1. Mg3La (space group Fm-3m), Ca substituting for La, 1 in 8: PET-OMat-S (machine-learned potential) substitution energy 0.36 eV
2. W2MoC3 (space group P-6m2, no. 187), neutral V_C center (next to 3 Mo and 3 W), cell size N_atoms = 24: PBE density of states within about 0.4 eV of the Fermi level 0.322 states/eV per atom
3. ordered GaTe0.5Se0.25S0.25 (space group Pm, no. 6), sheet, number of layers: 1: PBE+D3(BJ) mean distance to the nearest neighbour 2.475 Å, height between the outermost atoms 5.147 Å, lattice constant a 3.893 Å, lattice constant b 6.692 Å
4. ordered In0.5Ga0.5S0.5Se0.5 (space group R3m, no. 160), sheet, 2-layer stack: MACE-MPA-0+D3(BJ) (machine-learned potential) cleavage energy 0.34 J/m²
5. YAlO3 (space group R32, no. 155), N_O center (next to 2 Al and 2 Y), 8.33% N doping: r2SCAN (remark: doubtful) largest spin moment on one atom 0.530 μB
6. Co (space group Fm-3m): PBEsol net magnetic moment 1.66 μB per atom [measured: saturation moment per atom 1.7 μB (fcc, approximate value)]
7. Sn3STe2 (space group P-3m1), (10-10) surface, 7.5 Å film: r2SCAN (remark: doubtful: it includes the strain energy of another functional's geometry) surface energy 0.21 J/m²
8. rutile MgF2(001) surface (space group P42/mnm, no. 136), t_film = 10.7 Å: PBEsol mean distance to the nearest neighbour 1.940 Å, distance between the film's outermost nuclei 9.283 Å, shortest distance between two atoms 1.883 Å
9. HfZrTaN3 (space group C2, no. 5): revPBE density of states within about 0.4 eV of the Fermi level 0.331 states/eV per atom
10. ordered In0.5Al1.5O3 (space group R3, no. 146): PBE+D3 (remark: doubtful: it includes the strain energy of another functional's geometry) formation energy -2.67 eV per atom
11. cubic Ag2O (space group Pn-3m), (111) surface, 8.1 Å film: r2SCAN ionization potential 5.14 eV
12. ThOSe (space group P4/nmm, no. 129): HSE06 theoretical smallest direct gap 1.651 eV [measured: band gap 1.65 eV (single crystal, single-crystal optical absorption)]
13. Pr (space group P63/mmc): PBEsol+U volume 34.3 Å³ per atom [measured: Pr (Fm-3m): volume 34.37 Å³/atom (diffraction)]
14. ordered Rb0.5Na0.5HO (space group Pm, no. 6), neutral F_i center, (001) biaxial strain ε = +1% (indexed on the ordered crystal's axes), 36 atoms per cell, elemental reference states: r2SCAN (remark: doubtful: it includes the strain energy of another functional's geometry) formation energy -1.97 eV
15. HfO2 (space group Pca21), (100) surface, 10.4 Å film: PBE electron affinity 2.80 eV [measured: HfO2 (phase not stated): electron affinity 2.7 eV]
16. D022-TiGa3(100) surface, t_film = 7.6 Å: PBE+rVV10L work function 4.42 eV
17. ZrSiS(100) surface (space group P4/nmm, no. 129), t_film = 3.5 Å: PET-MAD-S 1.6 (machine-learned potential) surface energy 1.02 J/m²
18. TaGeSi(0001) surface (space group P3212, no. 153), t_film = 6.7 Å: r2SCAN (remark: doubtful: it includes the strain energy of another functional's geometry) surface energy 2.18 J/m²
19. α-WSi2: PBE lattice constant a 3.232 Å, lattice constant c 7.876 Å, density 9.691 g/cm³, mean distance to the nearest neighbour 2.615 Å, shortest distance between two atoms 2.607 Å [measured: a = 3.218, c = 7.9 Å (tetragonal), density 9.87 g/cm³ (tetragonal, theoretical density)]
20. RuRhCoAl3 (space group Amm2), (010) surface, 8.3 Å film: r2SCAN surface energy 2.48 J/m²
21. CsRbAgInCl6 (space group F-43m, no. 216): revPBE shear modulus (Hill average) 8.03 GPa, Young's modulus (Hill average) 21.44 GPa, highest zone-centre vibration of the computed cell 246.7 cm⁻¹, Poisson's ratio (Hill average) 0.335, longitudinal speed of sound in a polycrystal 3.087 km/s, transverse speed of sound in a polycrystal 1.538 km/s
22. SrPbCl4, (11-20) film, ~8 Å thick ({110} of the parent cubic lattice), outermost Pb replaced by Ca: PBE0@PBE theoretical band gap 6.05 eV
23. In2CTe (space group R3m, no. 160): PET-OMat-S (machine-learned potential) shear modulus (Hill average) 16.82 GPa, Young's modulus (Hill average) 44.78 GPa, elastic constant C11 96.86 GPa, elastic constant C12 28.95 GPa, elastic constant C13 19.35 GPa, elastic constant C33 74.32 GPa
24. Bi3SbS4Br4 (space group Pm, no. 6): r2SCAN+D3(BJ) (remark: doubtful: it includes the strain energy of another functional's geometry) formation energy -0.75 eV per atom
25. Ga6Te3SeS2, neutral V_S center in a sheet, cell size N_atoms = 36: HSE06 theoretical widest gap near the Fermi level 1.123 eV, theoretical gap between filled and empty levels 1.123 eV
26. Ga2InN3(10-10) surface (space group P-3m1, no. 164), t_film = 10.7 Å: PBEsol work function 3.44 eV
27. 4H-SiC, Al_Si center (site 1 of 2), 1-in-16 replacement: PBE substitution energy 1.62 eV
28. CoPt2Ni3 (space group C2/m, no. 12): PBE shortest distance between two atoms 2.550 Å
29. CaF2-type CoSi2(111) surface, t_film = 15.3 Å: SevenNet-l3i5 (machine-learned potential) surface energy 1.34 J/m²
30. PtS2(111) surface (space group Pa-3, no. 205), t_film = 10.1 Å: PBEsol electron affinity 5.89 eV
31. Hf2Zr3CN4 (space group Cm, no. 8), neutral V_N center (site 2 of 4), pure-element reservoirs, 30-atom supercell: optB88-vdW (remark: doubtful: it includes the strain energy of another functional's geometry) formation energy 3.88 eV
32. TiMoS2Se2 (space group P3m1), Cl substituting for S (next to 3 Mo), 1 in 8: rVV10 lattice constant a 3.368 Å, lattice constant c 12.49 Å, mean distance from the doped site to its 3 nearest neighbours 2.542 Å, change in volume per atom -0.355 %